MoAlGe [P3_212] by DFT (PBEsol) (remark: without LO-TO splitting) → highest zone-center phonon frequency 365 cm-1
SiGe9 [Cm] by DFT (PBEsol) (remark: without LO-TO splitting) → highest zone-center phonon frequency 382 cm-1
tetradymite-type Sb2SeTe2, +4.5% shear strain between [1-100] and [0001] by optPBE-vdW (remark: without LO-TO splitting) → highest zone-center phonon frequency 173 cm-1; vs experimental value: unstrained Sb2SeTe2 (rhombohedral tetradymite-type, R-3m): highest zone-centre phonon = 168 cm⁻¹ (300 K, polarised micro-Raman)
CClF3 (chlorotrifluoromethane) [Cmc2_1], at 8 GPa by rVV10 (remark: without LO-TO splitting) → highest zone-center phonon frequency 1089 cm-1
MgAgNiAl [F-43m] by hybrid DFT (HSE06) (remark: without LO-TO splitting) → highest zone-center phonon frequency 288 cm-1
Au3SF2 [Immm] by HSE06+D3(BJ) (remark: without LO-TO splitting) → highest zone-center phonon frequency 368 cm-1
A15 Nb3Au, +0.5% biaxial strain in the (110) plane by DFT (PBEsol) (remark: without LO-TO splitting) → highest zone-center phonon frequency 232 cm-1
BaKAuF6 [C2] by DFT (PBEsol) (remark: doubtful: it relaxed to a cell whose proportions differ from the given one's by over 8%; without LO-TO splitting) → highest zone-center phonon frequency 616 cm-1
Rh2Pt [Immm] by MACE-MPA-0 (machine-learned potential) (remark: without LO-TO splitting) → highest zone-center phonon frequency 174 cm-1
Ti4Co3Cu [Pmmm] by DFT (PBEsol) (remark: without LO-TO splitting) → highest zone-center phonon frequency 305 cm-1
Hf2OSe [R3m] by DFT (PBEsol) (remark: without LO-TO splitting) → highest zone-center phonon frequency 355 cm-1
BaMg2PtSi [I4mm] by PET-OMAD-S (machine-learned potential) (remark: without LO-TO splitting) → highest zone-center phonon frequency 289 cm-1